We ran SevenNet-0 (machine-learned potential) on Sn2NbTiO6 in #107 (remark: doubtful: it relaxed to a cell whose proportions differ from the given one's by over 8%) and found that its atomic volume is 14 Å^3/atom.

When InSc3O6 in #6 (under 8 GPa pressure) is calculated with PBE, the atomic volume is 12 Å^3/atom.

We ran revPBE on Pb3CdS4 in #47 and found that its atomic volume is 26 Å^3/atom.

We ran LDA on MgCdGa4O8 in F-43m (+1% biaxial strain in the (001) plane) and found that its atomic volume is 11 Å^3/atom.

When CrSi2-type TaGe2 (under uniaxial strain of -0.5% in the [0001] direction) is calculated with PBEsol, the atomic volume is 16 Å^3/atom. As measured, unstrained TaGe2 (P6222) has a volume of 15.79 Å³/atom (diffraction).

When RuCoPt2Si8 in #99 is calculated with MACE-MPA-0 (machine-learned potential), the atomic volume is 15 Å^3/atom.

When Al3B5As8 in Cm (-2% biaxial strain in the (010) plane) is calculated with r2SCAN, the atomic volume is 17 Å^3/atom.

When alpha-Si3N4 (-1% biaxial strain parallel to (10-10)) is calculated with GFN1-xTB (tight binding), the atomic volume is 11 Å^3/atom. Measurements on unstrained Si3N4 (P31c) find a volume of 10.49 Å³/atom (diffraction).